First-principles data

- IrV6Ge (No. 200): GGA-PBEsol Poisson's ratio νH in the Hill approximation 0.293, longitudinal wave speed cL in a polycrystal 6.410 km s⁻¹, S-wave velocity of the polycrystalline material 3.466 km s⁻¹, Debye temperature from elastic wave velocities 488.1 K
- CrB-type YGe (Cmcm): DFT-LDA N(E) within ~0.2 eV of EF 0.487 states/eV per atom, average Fermi velocity 4.634 10⁵ m/s
- AlZnRhIr (No. 216), (110) biaxial strain, ε = -2.4%: GGA-PBEsol N(E) within ~0.2 eV of EF 0.244 states/eV per atom, average Fermi velocity 9.181 10⁵ m/s, E_strained − E_unstrained 22.25 meV per atom, direction-averaged in-plane stress σip (positive for tension) -11.86 GPa
- LiHgCl3 (C2/m): HSE06+D3(BJ) calculated band gap 3.7 eV
- ordered In0.5Al0.25Ga0.25Te0.5Se0.5 (No. 1): GGA-PBEsol ΔHf -0.4 eV/atom
- ordered Sn0.5Ge0.5 (No. 166), under 0.5 GPa pressure: GFN1-xTB (tight binding) average volume per atom 28 A^3/atom
- Sc2CdO4 (R3m): DFT-LDA (remark: doubtful: it includes the strain energy of another functional's geometry) ΔHf -3.1 eV/atom
- RuW4Ta (No. 164): MACE-MPA-0 (machine-learned potential) G_VRH 113.1 GPa, Hill-averaged Young's modulus 301.5 GPa, C11 446.1 GPa, C12 225.0 GPa, C13 219.2 GPa, C33 486.7 GPa
- ZnCu2SiSe2Te2 (No. 42): r2SCAN meta-GGA (remark: without LO-TO splitting) ω_max(Γ) 371 cm^-1
- 33R-SiC (No. 160): r2SCAN meta-GGA softest optical mode frequency at q = 0 (negative if unstable) 85.96 cm^-1, average electronic part of the relative permittivity 6.609, directionally averaged long-wavelength refractive index 2.571, extraordinary minus ordinary refractive index 0.041 [experimental value: SiC (6-layer polytype, P63mc): size of the birefringence = 0.043 (at 589 nm, Thibault's sodium-light value); SiC (P63mc): refractive index = 2.68 (single crystal, single value for birefringent crystal); SiC (phase not stated): electronic permittivity = 6.5]
- ordered Cd0.5Zn0.5Se0.25Te0.75 (No. 8): AM05 directional harmonic mean hole mass ⟨1/mh*⟩⁻¹ 0.165 mₑ
- BiCa2Sb2 (No. 71): optB88-vdW average volume per atom 31 A^3/atom
- B2NP (No. 31): r2SCAN meta-GGA softest optical mode frequency at q = 0 (negative if unstable) 238.4 cm^-1, Tr(κL)/3 at 300 K 54.84 W/m-K, isotropic average of the lattice thermal conductivity tensor at 300 K in the absence of isotopic disorder 57.77 W/m-K
- Cu2PdFe (No. 99), under uniaxial strain of -1% in the [100] direction: WC magnetic moment per atom 0.8 μ_B/atom
- Zn2HgTe3 (No. 20): HSE06 hybrid DFT calculated direct band gap 1.347 eV
- ordered Ga0.25In0.75As0.75Sb0.25 (No. 8): r2SCAN meta-GGA (remark: without LO-TO splitting) ω_max(Γ) 243 cm^-1